First-principles data

As measured, FeNi3 (Pm-3m) has a saturation moment per atom of 1.2 μB (Cu3Au type, 0 K, ordered state).
Task: estimate the DFT-PBEsol result for L12 FeNi₃ (Pm3̄m, #221).
Answer: net magnetic moment 1.17 μB/atom

Task: estimate the DFT-PBE result for the full-Heusler Co₂MnGa (110) surface (film 4.0 angstroms in thickness).
Answer: net magnetic moment 1.61 μB/atom

Measurements on Fe0.5Ni0.5 (alloy, Fm-3m) find a saturation moment per atom of 1.69 μB (experimental value quoted from Swartzendruber et al.).
Task: estimate the WC result for L10 NiFe.
Answer: net magnetic moment 1.62 μB/atom

Task: estimate the LDA+U result for AsVO4 (Cmcm).
Answer: net magnetic moment 0.33 μB/atom

Q: What does DFT-PBEsol give for the Al2 Co1 Cu3 (112̄0) surface (R3̄m, #166) (film 5.8 angstroms in thickness)?
A: The net magnetic moment is 0.18 μB/atom.

Q: What does DFT-PBEsol give for the (010) surface of Li2VMoO4 (C2/m) (6.9 Å film)?
A: The net magnetic moment is 0.05 μB/atom.

Task: estimate the DFT-PBE result for NiAs-type CrSe (P63/mmc) (remark: not the ground state).
Answer: net magnetic moment 1.90 μB/atom

Task: estimate the DFT (LDA) result for Ni5 Pt1 (Pmmm, #47).
Answer: net magnetic moment 0.60 μB/atom

Q: What does revPBE give for the La1 Mn1 Si1 (100) surface (P4/nmm, #129) (film 10.0 angstroms in thickness)?
A: The net magnetic moment is 0.60 μB/atom.

Task: estimate the DFT (LDA) result for the Mn1 Na1 P1 (100) surface (P4/nmm, #129) (film 9.4 angstroms in thickness).
Answer: net magnetic moment 0.62 μB/atom

Task: estimate the DFT-PBE result for the α-Fe (001) surface (film 5.7 angstroms in thickness).
Answer: net magnetic moment 2.74 μB/atom

Task: estimate the DFT-PBE result for Sr2Ba2IrRhO8 (Amm2).
Answer: net magnetic moment 0.12 μB/atom

Task: estimate the DFT-PBE result for Fe1 O1 (Fm3̄m, #225).
Answer: net magnetic moment 2.00 μB/atom

Task: estimate the DFT-r2SCAN result for Ce2O3 (P-3m1).
Answer: net magnetic moment 0.39 μB/atom

Task: estimate the DFT (LDA) result for a (100) surface slab of Co4 Pd3 (≈10-Å-thick layer, film plane {211} in the underlying cubic frame).
Answer: net magnetic moment 1.15 μB/atom

Task: estimate the DFT-PBEsol result for Cr1 Fe1 Sb2 (P3̄m1, #164).
Answer: net magnetic moment 0.64 μB/atom

Q: What does PW91 give for the ordered MnGa₀.₅Al₀.₅ (110) surface (Pmmm, #47) (film 8.7 angstroms in thickness)?
A: The net magnetic moment is 1.39 μB/atom.

Task: estimate the rSCAN result for PbFCl-type PrOCl.
Answer: net magnetic moment 0.67 μB/atom

Task: estimate the DFT-PBEsol result for a (100) surface slab of Al1 Ge1 Mn1 (thickness ≈ 8 Å, Hf substituted for the outermost Mn).
Answer: net magnetic moment 0.37 μB/atom

Task: estimate the DFT-PBEsol result for Nb1 O4 Ti1 (I4̄m2, #119).
Answer: net magnetic moment 0.11 μB/atom

Task: estimate the rev-vdW-DF2 result for a sheet of tetragonal FeTe (P4/nmm) (1 layer).
Answer: net magnetic moment 0.93 μB/atom

Task: estimate the vdW-DF-C09 result for the Ag1 Al2 Co1 (110) surface (P4/mmm, #123) (film 6.1 angstroms in thickness).
Answer: net magnetic moment 0.00 μB/atom

Task: estimate the DFT-PBEsol result for the Ni5 Pd1 (100) surface (C2/m, #12) (film 11.3 angstroms in thickness).
Answer: net magnetic moment 0.63 μB/atom

Q: What does DFT-PBE give for the (010) surface of PtNi2 (P21/m) (5.3 Å film)?
A: The net magnetic moment is 0.66 μB/atom.